Simulation summary

crystal; space group; case; theory; remark; result; observed
TaNb3Ni4; No. 107; -; r²SCAN+rVV10; -; volume 14.2 Å³ per atom; -
HfAuGeSi; No. 129; -; DFT-r2SCAN; -; formation energy -0.31 eV per atom; -
Pt2In3; No. 164; -; PET-MAD-S 1.6 (machine-learned potential); -; volume 20.1 Å³ per atom; -
CrMnAs2; Pmn21; -; DFT-HSE06; doubtful: it relaxed to a cell whose proportions differ from the given one's by over 8%; "density of states within about 0.4 eV of the Fermi level 0.234 states/eV per atom; spin polarisation near the Fermi level 82.10 %; largest spin moment on one atom 4.157 μB"; -
ZrHfSi2; No. 31; -; WC; -; density of states within about 0.4 eV of the Fermi level 0.302 states/eV per atom; -
InGaV2O8; P-1; 2 + 2 superlattice; DFT-r2SCAN; -; mean distance from Ga to its 6 nearest neighbours 2.029 Å; -
1T-niobium disulfide; -; -; DFT (LDA); -; density of states within about 0.4 eV of the Fermi level 0.531 states/eV per atom; -
Fe4RbKSe4; P4/mmm; 1 + 1 superlattice; PET-OMat-S (machine-learned potential); -; formation energy -0.46 eV per atom; -
BaAg2SbAs; No. 107; periodic 1/1 multilayer; TM; doubtful: it includes the strain energy of another functional's geometry; formation energy -0.48 eV per atom; -
ScNi4Au; F-43m; -; SevenNet-0 (machine-learned potential); -; formation energy -0.40 eV per atom; -
L12 Pt3Ga; -; -; r²SCAN+rVV10; doubtful: it includes the strain energy of another functional's geometry; formation energy -0.47 eV per atom; formation enthalpy = -165 kJ/mol, or -0.428 eV/atom (powder, direct synthesis calorimetry at 1373 K)
YScC3N6; No. 8; periodic 1/1 multilayer; DFT-HSE06; -; computed band gap 3.24 eV; -
DyCuOSe; No. 129; -; DFT-HSE06; -; largest spin moment on one atom 4.921 μB; -
CoNiPt2; Pmmm; 3 + 3 superlattice; DFT-PBEsol; -; mean distance from Co to its 12 nearest neighbours 2.631 Å; -
FrKAgAuTe2; P3m1; 1 + 1 superlattice; DFT-PBEsol; -; bulk modulus 29 GPa; -
CdHgO2; No. 51; periodic 1/1 multilayer; r²SCAN+D3(BJ); -; density of states within about 0.4 eV of the Fermi level 0.149 states/eV per atom; -